Computed values

crystal, symmetry, case, theory, remark, result, observed
ScAgTe2, R3m, "neutral Te vacancy (6-fold site), 28-atom cell", DD-RSH-CAM, -, calculated width of the largest electronic gap close to E_F 1.683 eV; calculated gap between the highest occupied and lowest unoccupied levels 1.683 eV, -
Ba2CaSnTe4, No. 10, "V_Sn^{0}, simulation box of 32 atoms", DD-r2SCANH, -, calculated width of the largest electronic gap close to E_F 1.977 eV; calculated gap between the highest occupied and lowest unoccupied levels 0.230 eV, -
AgCuFe2O4, No. 187, "Cd_Ag, on 1 of 4 sublattice sites", r2SCAN+rVV10, -, calculated width of the largest electronic gap close to E_F 0.304 eV; calculated gap between the highest occupied and lowest unoccupied levels 0.000 eV, -
Ca3V2O8, No. 12, -, DSH, -, calculated width of the largest electronic gap close to E_F 7.005 eV; calculated gap between the highest occupied and lowest unoccupied levels 7.005 eV, "Ca3V2O8 (R3c): band gap = 3.55 eV (powder, UV-vis diffuse reflectance)"
ordered Hg0.125Zn0.875Se0.125Te0.875, No. 6, "V_Zn^{0} (site 2 of 7), simulation box of 32 atoms", DFT-HSE06, -, calculated width of the largest electronic gap close to E_F 1.497 eV; calculated gap between the highest occupied and lowest unoccupied levels 0.000 eV, -
scheelite-type SrCrO4, -, "Mo_Cr, on 1 of 4 sublattice sites", DFT-HSE06, -, calculated width of the largest electronic gap close to E_F 4.139 eV; calculated gap between the highest occupied and lowest unoccupied levels 4.139 eV, "undoped SrCrO4 (monazite-type, P21/c): band gap = 2.45 eV (optical absorption)"
ordered Hf0.5Ti0.5GeO4, No. 44, "Ti_Ge^{0} (site 2 of 2), simulation box of 24 atoms", LC-ωPBE, -, calculated width of the largest electronic gap close to E_F 9.214 eV; calculated gap between the highest occupied and lowest unoccupied levels 9.214 eV, -
SnSi2Ge3, No. 9, -, GW (G₀W₀@HSE06), -, calculated width of the largest electronic gap close to E_F 0.822 eV; calculated gap between the highest occupied and lowest unoccupied levels 0.822 eV, -
Bi2SiO5, No. 36, "Se_O (1-fold site), on 1 of 20 sublattice sites", DD-RSH-CAM, -, calculated width of the largest electronic gap close to E_F 4.160 eV; calculated gap between the highest occupied and lowest unoccupied levels 4.160 eV, -
Sr3Bi2S4Te2, No. 166, "Cs_Sr (site 2 of 2), on 1 of 9 sublattice sites", HSE06+D3(BJ), -, calculated width of the largest electronic gap close to E_F 1.075 eV; maximum atom-resolved spin moment 0.371 μB, -
MgLu2TiO6, P21/c, -, AM05, -, calculated width of the largest electronic gap close to E_F 3.337 eV; calculated gap between the highest occupied and lowest unoccupied levels 3.337 eV, -
cubic K3Bi, Fm-3m, "Sb substituting for Bi, 1 in 8", DFT-HSE06, -, calculated width of the largest electronic gap close to E_F 0.740 eV; calculated gap between the highest occupied and lowest unoccupied levels 0.740 eV, -
Ga2MnWO8, Cmmm, "Sn substituting for Ga, 1 in 8", HISS, -, calculated width of the largest electronic gap close to E_F 1.956 eV; calculated gap between the highest occupied and lowest unoccupied levels 0.000 eV; total spin magnetic moment of the cell 13 μB; maximum atom-resolved spin moment 2.966 μB, -
Tl2Sn2S3, No. 15, "V_Sn^{0}, simulation box of 28 atoms", HISS+SOC, -, calculated width of the largest electronic gap close to E_F 1.244 eV; calculated gap between the highest occupied and lowest unoccupied levels 1.244 eV, -
Hf3S2Se2Te2, No. 5, -, HSE06+D3(BJ), -, calculated width of the largest electronic gap close to E_F 0.850 eV; calculated gap between the highest occupied and lowest unoccupied levels 0.850 eV, -
TiSn3S8, No. 156, "Sb_S (site 7 of 8), on 1 of 24 sublattice sites", HSE06+D3(BJ), "doubtful: a missing or small moment may come from starting with too little spin, or none", calculated width of the largest electronic gap close to E_F 0.259 eV; calculated gap between the highest occupied and lowest unoccupied levels 0.000 eV; total spin magnetic moment of the cell 0.000 μB; maximum atom-resolved spin moment 0.000 μB, -
ordered Cd0.5Hg0.5Se0.75Te0.25, No. 156, "P_Se (next to 1 Cd and 3 Hg), on 1 of 12 sublattice sites", DFT-HSE06, -, calculated width of the largest electronic gap close to E_F 0.336 eV; calculated gap between the highest occupied and lowest unoccupied levels 0.000 eV, -
Cu2HgSiS4, No. 31, "Te_Cu, on 1 of 8 sublattice sites", DFT-HSE06, -, calculated width of the largest electronic gap close to E_F 1.859 eV; calculated gap between the highest occupied and lowest unoccupied levels 0.000 eV, -
Ca3Y3AgS8, No. 166, "V_S^{0} (5-fold site), simulation box of 30 atoms", DFT-HSE06, -, calculated width of the largest electronic gap close to E_F 0.817 eV; calculated gap between the highest occupied and lowest unoccupied levels 0.817 eV, -
Hf3N2O3, No. 8, "Se_N (site 1 of 4), on 1 of 8 sublattice sites", DFT-HSE06, doubtful, calculated width of the largest electronic gap close to E_F 1.271 eV, -
rhombohedral BiAlO3, R3c, "Sb substituting for Bi, 12.5% Sb", DFT-HSE06, -, calculated width of the largest electronic gap close to E_F 3.925 eV; calculated gap between the highest occupied and lowest unoccupied levels 3.925 eV, -
double perovskite NaMgLaTeO6, -, "Nb_Te, on 1 of 4 sublattice sites", DFT-r2SCAN, -, calculated width of the largest electronic gap close to E_F 3.938 eV; calculated gap between the highest occupied and lowest unoccupied levels 0.000 eV, -
ordered Ga0.875Al0.125P, No. 160, -, DFT-HSE06, -, calculated width of the largest electronic gap close to E_F 2.241 eV; calculated gap between the highest occupied and lowest unoccupied levels 2.241 eV, -
wurtzite-derived Zn2PN3, -, "Pb_Zn, on 1 of 12 sublattice sites", DFT-PBEsol, -, calculated width of the largest electronic gap close to E_F 1.786 eV; calculated gap between the highest occupied and lowest unoccupied levels 1.786 eV, "undoped Zn2PN3 (Cmc21): band gap = 3.8 eV (powder, 295 K, diffuse reflectance)"